hexagonal VMoNb2S8 (No. 187), Sb at the S position (site 1 of 4), dopant: Sb, 3.12%
functional: r²SCAN+D3(BJ)
lattice constant a: 3.243 Å
lattice constant c: 24.79 Å
mean distance from the doped site to its 3 nearest neighbours: 2.928 Å
change in volume per atom: 0.787 %

cubic IrV2Ti (No. 216)
functional: r2SCAN
lattice constant a: 6.058 Å

tetragonal Ga2ZnHf (No. 123)
functional: r2SCAN
lattice constant a: 4.038 Å
lattice constant c: 3.957 Å

delafossite CuLaO2 (No. 166), Na at the Cu position, 1/8 substitution
functional: r2SCAN
lattice constant a: 3.820 Å
lattice constant c: 17.20 Å
mean distance from the doped site to its 2 nearest neighbours: 2.160 Å
change in volume per atom: 0.152 %

In7P6Sb (P1), Ge substituting for P (site 4 of 6), 1 in 12
functional: r2SCAN
lattice constant a: 4.206 Å
lattice constant b: 7.352 Å
lattice constant c: 12.89 Å
mean distance from the doped site to its 4 nearest neighbours: 2.595 Å
change in volume per atom: 0.739 %

hexagonal Co3Ir3MoW (No. 187), Mn at the Co position, 1/9 substitution
functional: r2SCAN
lattice constant a: 5.378 Å
lattice constant c: 4.278 Å
mean distance from the doped site to its 12 nearest neighbours: 2.689 Å
change in volume per atom: 0.821 %

tetragonal Ni2NbZrGe4 (No. 99)
functional: r2SCAN
lattice constant a: 3.709 Å
lattice constant c: 9.005 Å

tetragonal Pt5Ti3 (No. 123)
functional: r2SCAN
lattice constant a: 3.317 Å
lattice constant c: 11.36 Å
density: 14.87 g/cm³
mean distance to the nearest neighbour: 2.661 Å
shortest distance between two atoms: 2.607 Å

tetragonal InAu2Hf2 (No. 136)
functional: r2SCAN
lattice constant a: 7.545 Å
lattice constant c: 6.986 Å
density: 14.46 g/cm³
mean distance to the nearest neighbour: 2.810 Å
mean distance from Hf to its 14 nearest neighbours: 3.176 Å

hexagonal SnTiScN (No. 186)
functional: r2SCAN
lattice constant a: 3.203 Å
lattice constant c: 13.99 Å

monoclinic PdLa2Ge2 (No. 12), Pt at the Pd position, 1/6 substitution
functional: r2SCAN
lattice constant a: 11.15 Å
lattice constant b: 4.422 Å
lattice constant c: 11.35 Å
mean distance from the doped site to its 3 nearest neighbours: 2.595 Å
change in volume per atom: -0.040 %

monoclinic GaCd2AgTe4 (No. 6)
functional: PBEsol
lattice constant a: 7.359 Å
lattice constant b: 4.471 Å
lattice constant c: 7.813 Å
density: 5.896 g/cm³
mean distance to the nearest neighbour: 2.682 Å
β of the conventional cell: 90.18 °

triclinic KB3S5 (No. 1), As at the S position (site 2 of 5), 1/20 substitution
functional: r2SCAN
lattice constant a: 5.475 Å
lattice constant b: 6.049 Å
lattice constant c: 6.268 Å
mean distance from the doped site to its 2 nearest neighbours: 2.005 Å
change in volume per atom: 1.701 %

monoclinic InB4Sb5 (No. 8)
functional: PBEsol
lattice constant a: 6.642 Å
lattice constant b: 19.74 Å
lattice constant c: 3.748 Å

orthorhombic RhIr4Y2B4 (No. 69)
functional: r2SCAN
lattice constant a: 5.483 Å
lattice constant b: 9.687 Å
lattice constant c: 11.35 Å

tetragonal In2Zr9Sc (No. 123)
functional: r2SCAN
lattice constant a: 4.488 Å
lattice constant c: 13.55 Å

CoNi2Al4 (R-3m), Au substituting for Ni, 1 in 8
functional: r2SCAN
lattice constant a: 4.037 Å
lattice constant c: 19.56 Å
mean distance from the doped site to its 11 nearest neighbours: 2.648 Å
change in volume per atom: 2.565 %

monoclinic Ti2FeSi2 (No. 12), Sb at the Si position (next to 3 Fe, 1 Si and 5 Ti), 1/12 substitution
functional: r2SCAN
lattice constant a: 9.410 Å
lattice constant b: 3.808 Å
lattice constant c: 8.964 Å
mean distance from the doped site to its 9 nearest neighbours: 2.626 Å
change in volume per atom: 2.691 %

monoclinic Cu2Ba2O3 (No. 12)
functional: HSE06
lattice constant a: 13.29 Å
lattice constant b: 4.072 Å
lattice constant c: 5.669 Å
density: 5.003 g/cm³
mean distance to the nearest neighbour: 1.995 Å
β of the conventional cell: 103.2 °

monoclinic CaV2O6 (calcium metavanadate) (No. 12), Re at the vanadium position, dopant: Re, 25%
functional: r2SCAN
lattice constant a: 10.29 Å
lattice constant b: 3.718 Å
lattice constant c: 7.097 Å
mean distance from the doped site to its 5 nearest neighbours: 1.859 Å
change in volume per atom: 3.255 %

cubic Fe4MnW (No. 216)
functional: r2SCAN
lattice constant a: 6.713 Å

trigonal SnCuHf (No. 157), Li at the Cu position, 1/9 substitution
functional: r2SCAN
lattice constant a: 6.472 Å
lattice constant c: 4.568 Å
mean distance from the doped site to its 8 nearest neighbours: 2.718 Å
change in volume per atom: 0.281 %

Zn2Pd2Zr, (100) thin film, approximately 11 Å thick, indexed in the unit cell of the ordered structure
functional: PBEsol
lattice constant a: 2.840 Å
lattice constant b: 7.356 Å
mean distance to the nearest neighbour: 2.603 Å
height between the outermost atoms: 9.562 Å

tetragonal CaF2 (calcium difluoride) (No. 136)
functional: HSE06
lattice constant a: 5.198 Å
lattice constant c: 3.567 Å
density: 2.691 g/cm³
mean distance to the nearest neighbour: 2.260 Å
mean distance from Ca to its 6 nearest neighbours: 2.271 Å
measured: CaF2 (Fm-3m): density 3.18 g/cm³ (natural)

zircon-type hafnium(IV) silicate, Mg at the Si position, 1/6 substitution
functional: r2SCAN
lattice constant a: 6.573 Å
lattice constant c: 6.104 Å
mean distance from the doped site to its 4 nearest neighbours: 1.839 Å
change in volume per atom: 2.856 %

tetragonal Al2Ir2Fe2MnTi (No. 115), Ga at the Fe position, 1/8 substitution
functional: PBEsol
lattice constant a: 4.163 Å
lattice constant c: 5.918 Å
mean distance from the doped site to its 14 nearest neighbours: 2.753 Å
change in volume per atom: 1.476 %

tetragonal Al2La3O7 (No. 139), In at the Al position, 1/8 substitution
functional: r2SCAN
lattice constant a: 3.824 Å
lattice constant c: 20.27 Å
mean distance from the doped site to its 6 nearest neighbours: 2.082 Å
change in volume per atom: 3.060 %

monoclinic Li3TaO4 (trilithium tantalate) (No. 13)
functional: r2SCAN
lattice constant a: 6.007 Å
lattice constant b: 5.984 Å
lattice constant c: 12.77 Å

1T-vanadium(IV) selenide
functional: rVV10
lattice constant a: 3.416 Å
lattice constant c: 6.177 Å
measured: a = 3.35, c = 6.12 Å (1T)

hexagonal BiAg6Mg (No. 187), Au at the Ag position (site 2 of 2), 1/18 substitution
functional: r2SCAN
lattice constant a: 6.081 Å
lattice constant c: 4.773 Å
mean distance from the doped site to its 12 nearest neighbours: 3.001 Å
change in volume per atom: 0.024 %

brownmillerite barium indium oxide
functional: r2SCAN
lattice constant a: 16.71 Å
lattice constant b: 6.145 Å
lattice constant c: 5.989 Å
measured: a = 16.754, b = 6.105, c = 5.973 Å (diffraction, on the paper's own axes)

tetragonal VTaSi2As2 (No. 99)
functional: PBEsol
lattice constant a: 3.424 Å
lattice constant c: 7.631 Å